First-principles data

compound; space group; system; experimental value; method; remark; result
Pt3CoFe4; No. 12; -; -; optB86b-vdW; -; "mean density of states in a window of roughly ±0.4 eV centred on E_F 0.955 states/eV per atom; spin polarization near E_F -48.66 %; largest single-site spin moment (m_max) 2.847 μ_B"
AgAu(001) slab; No. 51; 10.0 Å thick; -; HSE06; doubtful: it includes the strain energy of another functional's geometry; surface energy 0.79 J/m²
ZrSn4S10; C2/m; -; -; rVV10; without LO-TO splitting; highest phonon wavenumber at q = 0 (without LO–TO splitting) 314 cm^-1
SiBiTe3; No. 148; -; a = 7.27, c = 21.343 Å (powder X-ray diffraction); HSE06+D3; -; "cell length a 7.280 angstrom; lattice parameter c 22.02 angstrom; theoretical density 6.109 g/cm^3; average nearest-neighbor distance 2.599 angstrom; mean interlayer distance 7.342 angstrom"
Ti2MgC(11-20) slab; No. 166; 4.6 Å thick; -; PET-MAD-S 1.6 (machine-learned potential); -; surface energy 2.30 J/m²
TlBr; P63/mmc; (10-10) surface, 11.6 Å film; -; r²SCAN+rVV10+SOC; -; valence band maximum below the vacuum level 5.07 eV
ordered Hg0.5Zn0.5Se0.5Te0.5; No. 156; Te_i^0 center, supercell of 32 atoms; -; mBEEF; -; theoretical ε(lowest unoccupied) − ε(highest occupied) 0.000 eV
C14 Co2Ta; -; Zn_Co center (site 1 of 2), 1-in-24 replacement; -; PET-OMat-S (machine-learned potential); -; energy of substitution 0.32 eV
ordered GeS0.5Se0.5; No. 26; -; GeS0.5Se0.5 (alloy, Pnma): smallest direct gap = 1.38 eV (polarised absorption and photoreflectance); PBE0@PBE; -; theoretical min. direct gap 2.324 eV
ordered In0.375Ga0.25Al0.375P; No. 6; P_i^0 center, 32-atom host supercell, chemical potentials taken from the elemental phases; -; MACE-MPA-0 (machine-learned potential); -; defect formation energy 2.21 eV
YB4 (yttrium tetraboride); No. 127; Ca_Y center, 1-in-8 replacement; -; SG4; -; energy of substitution 1.23 eV
Mo3Ti3Ge2Si; No. 157; Vac_Mo^0 center, supercell of 27 atoms; -; HISS; -; mean density of states in a window of roughly ±0.4 eV centred on E_F 0.426 states/eV per atom
WTaCN(11-20) slab; No. 187; 5.8 Å thick; -; HISS; -; workfunction 4.74 eV
W4CoCuAl10; P4/mmm; Re substituting for W (next to 8 Al and 4 Cu), 12.5% Re; -; r2SCAN; -; "mean density of states in a window of roughly ±0.4 eV centred on E_F 0.276 states/eV per atom; spin polarization near E_F -37.26 %; total magnetic moment per cell 3.342 μ_B; largest single-site spin moment (m_max) 1.602 μ_B"
Ag3PTe2S2; Pc; -; -; PET-OMat-S (machine-learned potential); doubtful: the cell and its end members may not have kept one structure; energy of mixing ΔE_mix (reference states: Ag3PS4 and Ag3PTe4, both in space group Pmn21) 11.81 meV/atom
Ba2Ir2BGe2; C2/m; (010) surface, 8.6 Å film; -; PBEsol; -; workfunction 3.60 eV
Mg3V2O8 (magnesium orthovanadate); No. 166; -; Mg3V2O8 (Cmce): optical gap = 3.85 eV (fundamental absorption boundary, optical absorption); r²SCAN+D3(BJ)-ATM; -; theoretical electronic band gap 3.72 eV
BiAgPd3Ni3; No. 38; -; -; PBEsol+DMFT; -; theoretical electronic band gap 0.00 eV
La6Co2Pd; P-31m; (11-20) surface, 10.4 Å film; -; PBEsol; -; workfunction 2.68 eV
Ti3N(10-10) slab; No. 167; 7.3 Å thick; -; LDA; -; mean density of states in a window of roughly ±0.2 eV centred on E_F 0.976 states/eV per atom
AlGa5P2As4; C2/m; -; -; GFN1-xTB (tight binding); -; atomic volume 18.7 Å³/atom
Bi2VZr3Hf3; No. 157; neutral vanadium self-interstitial, supercell of 27 atoms; -; EV93; doubtful: the average over energy may be far from the value at the Fermi level itself, and can even change the other way; mean density of states in a window of roughly ±0.4 eV centred on E_F 0.847 states/eV per atom
NbRb2O3F; -; slab model of the (100) surface, approximately 10 Å thick, with K on the outermost Rb sites; -; r2SCAN; -; theoretical min. direct gap 1.621 eV
V2CGe(11-20) slab; No. 160; 7.4 Å thick; bulk V2CGe (MAX phase, P63/mmc): band gap = 0 eV (a metal, no gap); HSE06; -; theoretical electronic band gap 0.00 eV